DFT results

at 0 K, r2SCAN+rVV10 predicts that AgMg2GaTe4 in No. 121 has a largest clamped electro-optic coefficient of 4.10 pm/V, a max. n³r^S of 72.1 pm/V and a clamped n³r/ε in the optimal direction (ε parallel to the applied field) of 8.10 pm/V.

r2SCAN+rVV10, with independent particles predicts that As3Se2 in R-3m has a film k at 248 nm of 3.23 and a real part of the film's complex refractive index at 248 nm of 1.26.

r2SCAN+U+rVV10 predicts that calcium superoxide in No. 140 has a crystal density of 2.86 g cm⁻³.

r2SCAN+rVV10 gives the (001) surface of Cu2HgSnTeSe3 in Cm a surface energy per unit area of 0.41 J m⁻².

r2SCAN+U gives Mn4Ta2O9 in P-3c1 a B0 of 159 GPa. In experiments on it, the bulk modulus is 153.3 GPa (powder, high-pressure synchrotron XRD).

HSE06 hybrid DFT gives Ca4MgZn(AsO4)4·4H2O in No. 2 a HSE06 lattice thermal conductivity in the a direction at 300 K from the phonon BTE of 2.73 W/m-K, a phononic thermal conductivity κph parallel to the crystallographic b axis at 300 K from the BTE at the HSE06 level of 2.52 W/m-K, a HSE06 κph(300 K) along the crystallographic c axis from the Peierls–Boltzmann equation of 1.99 W/m-K, a phonon MFP at 50% of cumulative κL at 300 K from the HSE06 Boltzmann transport equation of 13.3 nm, an average lattice thermal conductivity without isotope scattering at 300 K from the Boltzmann transport equation using HSE06 of 2.48 W/m-K and a relative weight of the four-phonon channel in the scattering of phonons that carry heat, from HSE06-based Boltzmann transport at 300 K of 14.0 %.

HSE06 hybrid DFT predicts that Mg3BiSb in No. 156 has a computed smallest valence-to-conduction band separation at the same k-point of 1.03 eV.

r2SCAN+rVV10 gives Pb(BF4)Cl in Pmn21 a B0 of 51 GPa.